Computed values

tetragonal moly disilicide / PBEsol / volume 13.2 Å3/atom; vs expt.: volume 13.42 Å³/atom (diffraction)
Ba3Mg2Zr3Sb10 (#38) / PET-MAD-S 1.6 (machine-learned potential) / volume 28.1 Å3/atom